First-principles data

Sc4O (#141) by r2SCAN+rVV10, from the optical spectrum -> plasma energy of the free electrons 1.62 eV
SnNbTi2 (#63) by GGA-PBEsol -> volume 17 Å³/atom
Sc5Se5S2 (#12) by r²SCAN -> bulk modulus 80 GPa
alpha-V3S by r²SCAN -> volume 12 Å³/atom; vs experiment: volume = 12.86 Å³/atom (diffraction)
Ta2BC (#63) by the bands' velocities (r2SCAN, with PBEsol's spin-orbit correction) -> plasma energy in r2SCAN, with any correction for spin-orbit coupling 4.87 eV
Be2GeSiAs4 (#82) by r²SCAN -> lattice thermal conductivity in its best direction at 300 K by the Boltzmann equation in r2SCAN 59.26 W/(m K), rise in the lattice thermal conductivity in r2SCAN at 300 K with one isotope of each element 5.4 %
Sc3AuO (I4/mcm) by r²SCAN -> bulk modulus 121 GPa
SrO (Pm-3m) by r²SCAN -> bulk modulus 102 GPa; vs experiment: SrO (Fm-3m): bulk modulus = 91 GPa